Task: estimate the DFT (LDA) result for In3Ga2P3As2 (#44).
Answer: calculated band gap 0.36 eV

Q: What does DFT-PBE give for Sr3Ca3Nb2O8 (#69)?
A: The calculated band gap is 0.00 eV.

Q: What does optB86b-vdW give for Ge4SOSeTe (Pm)?
A: The calculated band gap is 0.60 eV.

Task: estimate the HSE06@PBE result for the (111) surface of Rb2PtI6 (Fm-3m) (6.4 Å film).
Answer: calculated band gap 1.71 eV
When bulk Rb2PtI6 (Fm-3m) is measured, the band gap is 1.33 eV (powder).

Q: What does DFT-PBE give for Cs2Pb2Cl3Br3 (#38)?
A: The calculated band gap is 2.05 eV.
Experiment gives CsPbBr1.5Cl1.5 (alloy, Pnma) a band gap of 2.6 eV (diffuse reflectance).

Task: estimate the DFT-HSE06 result for the (001) rock salt CdS surface (#225) (5.4 Å thick film).
Answer: calculated band gap 1.90 eV
Experiment gives bulk CdS (wurtzite, P63mc) a band gap of 2.5 eV.

Task: estimate the DFT-HSE06 result for the (100) SnSi2Ge3 surface (#119) (6.1 Å thick hydrogen-passivated film).
Answer: calculated band gap 1.75 eV

Q: What does rSCAN give for the (100) ZrSe2 surface (#29) (6.7 Å thick film)?
A: The calculated band gap is 1.00 eV.
Experimentally, bulk ZrSe2 (1T, P-3m1) has a band gap of 1.1 eV.

Task: estimate the DFT-PBE result for the (11-20) surface of SrPtAs (P63/mmc) (6.4 Å film).
Answer: calculated band gap 0.00 eV
In the lab, bulk SrPtAs (P63/mmc) shows a band gap of 0 eV (a metal, no gap).

Task: estimate the DFT-PBE result for the (010) VWGe2Si2 surface (#65) (4.0 Å thick film).
Answer: calculated band gap 0.00 eV

Task: estimate the rev-vdW-DF2 result for the (110) ordered In0.5Al0.5N surface (#122) (6.6 Å thick film).
Answer: calculated band gap 0.97 eV
When In0.5Al0.5N (alloy, wurtzite, P63mc) is measured, the optical gap is 2.56 eV (film, sputtered on sapphire, degenerate n-type 10^20-10^21 cm-3, Burstein-Moss shifted).

Q: What does DFT-r2SCAN give for the (100) ordered Mg0.5Zn0.5O surface (#65) (7.9 Å thick film)?
A: The calculated band gap is 0.00 eV.
Measurements on Mg0.5Zn0.5O (alloy) find a band gap of 4.5 eV (film, metastable solid solution).

Task: estimate the HSEsol result for a (100) slab of CaBGeP (~8 Å thick, indexed on the ordered crystal's axes, outermost Ge replaced by Zr).
Answer: calculated band gap 0.45 eV

Q: What does PW91 give for RuRh (#166)?
A: The calculated band gap is 0.00 eV.

Q: What does DFT-HSE06 give for ordered CdTe0.75S0.25 (#215)?
A: The calculated band gap is 1.50 eV.

Q: What does DFT-PBEsol give for the (010) TiTaSi4 surface (#38) (7.1 Å thick film)?
A: The calculated band gap is 0.00 eV.

Q: What does DFT-PBEsol give for Sc2TaNbO8 (P2)?
A: The calculated band gap is 3.75 eV.

Task: estimate the DFT-HSE06 result for a 2D form of BN (#187) (1-layer slab).
Answer: calculated band gap 5.63 eV
Measurements on BN (P-6m2) find an optical gap of 6.1 eV (film, 1 layer, 10 K, deep-UV reflectance and photoluminescence).

Q: What does DFT-HSE06 give for a (100)-oriented surface of cassiterite (SnO2) (7.2 Å thick film)?
A: The calculated band gap is 2.86 eV.
Measurements on SnO2 (P42/mnm) find a band gap of 3.6 eV (n-type).

Q: What does HSE06@PBE give for the (001) B1 PbTe surface (6.6 Å thick film)?
A: The calculated band gap is 1.67 eV.
Experimentally, bulk PbTe (cubic, Fm-3m) has a band gap of 0.29 eV (300 K).

Q: What does PBEsol+D3(BJ) give for BiSb3Se3Te3 (#8)?
A: The calculated band gap is 0.15 eV.

Task: estimate the HSE06@PBE result for a (110)-oriented surface of orthorhombic tridymite (SiO2) (#20) (4.4 Å thick film).
Answer: calculated band gap 7.23 eV
As measured, bulk SiO2 (amorphous) has a band gap of 8.9 eV (approximate).

Q: What does HSEsol give for the (010) BaSrZn2O2S2 surface (#38) (5.8 Å thick film)?
A: The calculated band gap is 3.17 eV.

Task: estimate the DFT-HSE06 result for the (11-20) Al3PAs2 surface (#156) (6.0 Å thick film).
Answer: calculated band gap 0.99 eV

Task: estimate the PBE0@PBE result for Y3AlO6 (#8).
Answer: calculated band gap 6.26 eV

Q: What does DFT (LDA) give for the (0001) surface of Y2O3 (R-3c) (10.0 Å film)?
A: The calculated band gap is 2.47 eV.
In the lab, bulk Y2O3 (Ia-3) shows a band gap of 5.6 eV (approximate).

Task: estimate the DFT-PBEsol result for the (110) surface of Li2GeO3 (Cmc21) (4.8 Å film).
Answer: calculated band gap 3.44 eV
In the lab, bulk Li2GeO3 (Cmc21) shows an optical gap of 6.0 eV.

Q: What does DFT-HSE06 give for MgCdO2 (P4/mmm)?
A: The calculated band gap is 1.79 eV.

Q: What does DFT-r2SCAN give for the (11-20) wurtzite AlSb surface (8.7 Å thick film)?
A: The calculated band gap is 1.58 eV.
Experimentally, bulk AlSb (zincblende, F-43m) has a band gap of 1.6 eV (0 K).

Q: What does DFT (LDA) give for a (11-20) slab of Ga2AlAs3 (roughly 8 Å in thickness, corresponding to a {110} face of the cubic parent)?
A: The calculated band gap is 0.97 eV.

Task: estimate the HSE06@PBE result for the (110) surface of zinc-blende SiGe (F-43m) (21.5 Å film, hydrogen-capped).
Answer: calculated band gap 1.36 eV
Measurements on Si0.5Ge0.5 (alloy, amorphous) find an optical gap of 1.43 eV (film, hydrogenated a-Si,Ge:H, about 50 at.% Ge, magnetron sputtered, Tauc plot).

Task: estimate the DFT-PBEsol result for SrZn2Si2 (Imm2).
Answer: calculated band gap 0.00 eV